Computed values

| compound | space group | system | theory | WF [eV] | lab value |
|---|---|---|---|---|---|
| TmNiGe (100) surface | No. 62 | Tm-terminated, with NiGe beneath | r2SCAN | 2.6 | - |
| bcc elemental tantalum (211) surface | - | Ta-terminated, with Ta beneath | r2SCAN | 3.9 | work function = 4.45 eV ((211) face) |
| half-Heusler MgCuSb (111) surface | No. 216 | Mg-terminated, with Cu beneath | r2SCAN | 3.8 | - |
| BiInTaO6 (100) surface | No. 102 | O-terminated, with 2 O beneath | r2SCAN | 7.1 | - |